HSE06+D3 predicts that tetragonal PWO (remark: D3 may have made this false) has a cell volume per atom of 15 Å3/atom. Experimentally, PbWO4 (I41/a) has a volume of 14.99 Å³/atom (290 K, diffraction).
r2SCANh gives rocksalt thorium monocarbide a cell volume per atom of 19 Å3/atom.
rev-vdW-DF2 gives CeCu2Si2 (space group I4/mmm, #139) a cell volume per atom of 16 Å3/atom. When CeCu2Si2 (I4/mmm) is measured, the volume is 16.59 Å³/atom (198 K, diffraction).
PBE+D3 predicts that Nb3Ir (space group Pm-3n, #223) has a cell volume per atom of 17 Å3/atom. When it is measured, the volume is 16.92 Å³/atom (diffraction).
RPBE predicts that TmNi2B2C (thulium nickel borocarbide) (space group I4/mmm, #139) has a cell volume per atom of 11 Å3/atom.
HSE06+D3 predicts that L12-ordered Mn3Ir has a cell volume per atom of 14 Å3/atom.
PBE+D3 gives Sc5Si3 (space group P63/mcm) a cell volume per atom of 19 Å3/atom.
PBE+D3 predicts that Fe3Al2Si4 (space group Cmcm, #63) has a cell volume per atom of 12 Å3/atom. In experiments on Fe3Al2Si4 (Cmcm), the volume is 12.81 Å³/atom (293 K, diffraction).
r2SCAN-L predicts that marcasite-type RuSb2 (space group Pnnm) has a cell volume per atom of 22 Å3/atom. In the lab, RuSb2 (Pnnm) shows a volume of 21.05 Å³/atom (diffraction).
PBE+D3 predicts that eta-AuSn4 (space group Ccce, #68) has a cell volume per atom of 25 Å3/atom. As measured, AuSn4 (Aea2) has a volume of 24.84 Å³/atom (diffraction).
DFT (LDA) predicts that ScRh3 (space group Pm-3m) has a cell volume per atom of 14 Å3/atom. Experimentally, it has a volume of 14.83 Å³/atom (diffraction).
HSE06+D3 gives Li2In2GeSe6 (space group Cc, #9) a cell volume per atom of 24 Å3/atom. In experiments on it, the volume is 25.68 Å³/atom (296 K, diffraction).
hybrid DFT (HSE06) predicts that C15 RbBi2 has a cell volume per atom of 37 Å3/atom.
optB86b-vdW gives hauerite (manganese disulfide) (space group Pa-3, #205) a cell volume per atom of 14 Å3/atom. In experiments on it, the volume is 18.76 Å³/atom (diffraction).
PET-OMATPES (a learned potential that was trained on r2SCAN), at its own relaxed structure and not DFT's predicts that LaIr3 (space group R-3m, #166) has a cell volume per atom of 19 Å3/atom.
vdW-DF2 predicts that Th3N4 (thorium(IV) nitride) (space group R-3m, #166) has a cell volume per atom of 18 Å3/atom. Experimentally, it has a volume of 16.94 Å³/atom (diffraction).